* Nb₂Te₃ [C2/m, no. 12]: r²SCAN+rVV10 atomic volume 24.8 A^3/atom
* zirconium monochloride [R3̄m, no. 166]: r²SCAN+rVV10 atomic volume 22.6 A^3/atom [expt.: volume = 22.37 Å³/atom (diffraction)]
* LiScS2 [R-3m]: r2SCAN meta-GGA atomic volume 17.9 A^3/atom
* CuRh2Se4 [Fd-3m]: r2SCAN meta-GGA atomic volume 19.5 A^3/atom
* MgRuO₄ [Pnc2, no. 30]: r2SCAN meta-GGA atomic volume 10.5 A^3/atom
* Nd₂MgRuO₆ [P2₁/c, no. 14]: r2SCAN meta-GGA atomic volume 12.1 A^3/atom
* NaErO₂ [C2/c, no. 15]: r2SCAN meta-GGA atomic volume 13.1 A^3/atom [expt.: volume = 13.46 Å³/atom (diffraction)]
* Ba2ErCu3O6 [P4/mmm]: r2SCAN meta-GGA atomic volume 14.6 A^3/atom
* CsCeS₂ [R3̄m, no. 166]: r²SCAN+rVV10 atomic volume 31.5 A^3/atom
* YTOS [I4/mmm, no. 139]: r2SCAN meta-GGA atomic volume 14.8 A^3/atom
* Sc₃InS₆ [R3, no. 146]: r2SCAN meta-GGA atomic volume 21.5 A^3/atom
* Nb5Pd4As4 [I4/m]: r2SCAN meta-GGA atomic volume 16.2 A^3/atom [expt.: volume = 15.89 Å³/atom (diffraction)]
* LiTiO(AsO4) [Pnma]: r2SCAN meta-GGA atomic volume 11.5 A^3/atom
* NbOI3 [C2]: r²SCAN+rVV10 atomic volume 31.3 A^3/atom
* Ag2NiF5 [Pbam]: r²SCAN+U atomic volume 12.1 A^3/atom
* InGaF6 [R-3]: r2SCAN meta-GGA atomic volume 13.0 A^3/atom
* samarium nitride [Fm3̄m, no. 225]: r2SCAN meta-GGA atomic volume 16.1 A^3/atom [expt.: volume = 16.08 Å³/atom (diffraction)]
* Mg2ZnS3 [Cc]: r2SCAN meta-GGA atomic volume 21.6 A^3/atom
* YPO4 [P21/c]: r2SCAN meta-GGA atomic volume 11.3 A^3/atom [expt.: YPO4 (I41/amd): volume = 11.87 Å³/atom (diffraction)]
* HfNi4P2 [P42/mnm]: r2SCAN meta-GGA atomic volume 11.9 A^3/atom
* holmium aluminate [Pnma, no. 62]: r2SCAN meta-GGA atomic volume 10.1 A^3/atom [expt.: volume = 10.16 Å³/atom (diffraction)]
* 2H-niobium diselenide: r²SCAN+rVV10 atomic volume 22.6 A^3/atom [expt.: volume = 21.44 Å³/atom (diffraction)]
* glaserite-type K₃HoV₂O₈: r2SCAN meta-GGA atomic volume 16.2 A^3/atom [expt.: volume = 16.03 Å³/atom (293 K, diffraction)]
* Ba2GeTe2S2 [P21/m]: r²SCAN+rVV10 atomic volume 31.8 A^3/atom